Computed values

With MACE-MPA-0 (a learned potential that was trained on PBE), at its own relaxed structure and not DFT's, we obtain for CsCl-type NiAl an enthalpy of formation of -0.66 eV per atom. When NiAl (Pm-3m) is measured, the formation enthalpy is -118.4 kJ/mol (cubic, 298 K). Calculations on 1T-TiS2 with vdW-DF2 yield an enthalpy of formation of -1.42 eV per atom. Experiment gives it a formation enthalpy of -407.1 kJ/mol (hexagonal, 298 K). With optB88-vdW, we obtain for matlockite-type BiOI an enthalpy of formation of -1.08 eV per atom. Calculations on bytízite (Cu3SbSe3) with r²SCAN+D4 yield an enthalpy of formation of -0.17 eV per atom. In the lab, it shows a formation enthalpy of -164 kJ/mol, or -0.2428 eV/atom (powder, 298 K, EMF). Calculations on CsCl-type LuPd in Pm-3m, #221 with optB86b-vdW yield an enthalpy of formation of -0.93 eV per atom. With vdW-DF-cx, we obtain for B33 HfPt in Cmcm, #63 an enthalpy of formation of -1.13 eV per atom. Experiment gives it a formation enthalpy of -226 kJ/mol (experimental value quoted from Gachon et al.). With r²SCAN, corrected for spin-orbit coupling, we obtain for galenobismutite (PbBi2S4) an enthalpy of formation of -0.36 eV per atom. With vdW-DF3-opt2, we obtain for La2O2(SO4) in C2/c, #15 an enthalpy of formation of -2.90 eV per atom. With PBE0, we obtain for Ba3P3O10Cl in Pca2_1, #29 an enthalpy of formation of -2.85 eV per atom. Calculations on half-Heusler ZrNiSn with optB86b-vdW yield an enthalpy of formation of -0.72 eV per atom. With MS2, we obtain for bixbyite In2O3 in Ia-3, #206 an enthalpy of formation of -1.59 eV per atom. When it is measured, the formation enthalpy is -930.9 kJ/mol, or -1.93 eV/atom (298 K). With PBE+D3, we obtain for sulvanite-type Cu3NbS4 an enthalpy of formation of -0.54 eV per atom. Calculations on trippkeite (CuAs2O4) with r²SCAN0 yield an enthalpy of formation of -1.21 eV per atom. With BLYP, we obtain for B2 RuAl an enthalpy of formation of -0.67 eV per atom. Experimentally, RuAl (Pm-3m) has a formation enthalpy of -124.1 kJ/mol (powder, direct synthesis calorimetry). With HSE06+D3, we obtain for phenacite-type Li2MoO4 an enthalpy of formation of -2.16 eV per atom. Measurements on it find a formation enthalpy of -363.36 kcal/mol (298 K). With r²SCAN+D3, we obtain for Sc3CrO6 in R-3, #148 an enthalpy of formation of -3.54 eV per atom. With BLYP, we obtain for B2 HfRh an enthalpy of formation of -0.86 eV per atom. As measured, HfRh (Pm-3m) has a formation enthalpy of -192 kJ/mol (give or take 0.023). With r²SCAN0, we obtain for Mn3O4 in I4_1/amd, #141 an enthalpy of formation of -2.14 eV per atom. As measured, it has a formation enthalpy of -1386.6 kJ/mol, or -2.053 eV/atom (298 K). Calculations on CsCl-type YCu with revTPSS yield an enthalpy of formation of -0.18 eV per atom. Measurements on YCu (Pm-3m) find a formation enthalpy of -0.2 eV/atom. Calculations on Rb2Zn3(SeO3)4 in P2_1/c, #14 with rVV10 yield an enthalpy of formation of -1.30 eV per atom. With r²SCAN+D4, we obtain for rock salt LaSe an enthalpy of formation of -2.27 eV per atom. In experiments on it, the formation enthalpy is -405 kJ/mol (cubic, 298 K). Calculations on PrAs in Fm-3m, #225 with r²SCAN0 yield an enthalpy of formation of -1.94 eV per atom. In experiments on it, the formation enthalpy is -73.4 kcal/mol (NaCl structure). Calculations on HgCr2Se4 in Fd-3m, #227 with r²SCAN+rVV10, corrected for spin-orbit coupling yield an enthalpy of formation of -0.70 eV per atom. With vdW-DF3-opt2, we obtain for vacancy-ordered double perovskite Cs2TeBr6 in Fm-3m an enthalpy of formation of -1.14 eV per atom. With OFR2, we obtain for Pd3P2S8 in P-3m1 an enthalpy of formation of -0.35 eV per atom. With PBE+D3, we obtain for YNiSi3 in Cmmm, #65 an enthalpy of formation of -0.77 eV per atom. With rVV10, we obtain for Tl2Hg3Se4 in C2/c an enthalpy of formation of -0.22 eV per atom. Calculations on La2ZrS5 in Pnma, #62 with HSE06 yield an enthalpy of formation of -2.23 eV per atom. Calculations on AuCu3-type YPt3 with rVV10 yield an enthalpy of formation of -1.00 eV per atom. As measured, YPt3 (Pm-3m) has a formation enthalpy of -347.6 kJ/mol (direct synthesis calorimetry). Calculations on tetragonal BaTiO3 with HSEsol yield an enthalpy of formation of -3.35 eV per atom. When BaTiO3 (P4mm) is measured, the formation enthalpy is -1659.8 kJ/mol (298 K). With PBE+D3, we obtain for BaB6 in Pm-3m, #221 an enthalpy of formation of -0.45 eV per atom. As measured, it has a formation enthalpy of -79.6 kcal/mol, or -0.493 eV/atom (298 K). With OFR2, we obtain for skutterudite RhAs3 an enthalpy of formation of -0.49 eV per atom.